Simulation summary

Cu$_{2}$SiS$_{3}$ (No. 44) / r²SCAN / conduction-band effective mass 0.40 m_e
GaPSe$_{4}$ (No. 112) / rVV10 (remark: without LO-TO splitting) / highest phonon wavenumber at q = 0 (without LO–TO splitting) 404 1/cm
In$_{4}$PdNiCa$_{2}$ (No. 38) / LDA / density of states within about 0.2 eV of the Fermi energy 0.428 states/eV per atom
YPd2Sn (Fm-3m) / r²SCAN (remark: without LO-TO splitting) / highest phonon wavenumber at q = 0 (without LO–TO splitting) 171 1/cm
GaAu$_{3}$Ca$_{2}$ (No. 8) / r2SCAN+SOC (remark: doubtful: it includes the strain energy of another functional's geometry) / enthalpy of formation -0.78 eV per atom
ordered AlAs$_{0.25}$Sb$_{0.75}$ (No. 160) / HSE06 / calculated band-gap energy 1.09 eV
Ir$_{3}$Mn (No. 10) / SevenNet-l3i5 (machine-learned potential) / enthalpy of formation -0.12 eV per atom
ordered Cd$_{0.5}$Hg$_{0.25}$Zn$_{0.25}$Te (No. 8) / r²SCAN / volume per atom 33.5 Å3/atom
Ru$_{2}$YGe$_{2}$ (No. 139) / LAK / calculated band-gap energy 0.00 eV
chalcopyrite AgAlSe2 (I-42d) / WC / calculated band-gap energy 1.07 eV; vs experimental value: band gap 2.55 eV
HgIn$_{4}$SeTe$_{2}$ (No. 10), at 2 GPa / PBEsol (remark: without LO-TO splitting) / highest phonon wavenumber at q = 0 (without LO–TO splitting) 137 1/cm
Cd3Zn3SeTe5 (P3m1) / GLLB-SC / hole effective mass m$_{h}$* harmonically averaged over directions 0.247 m_e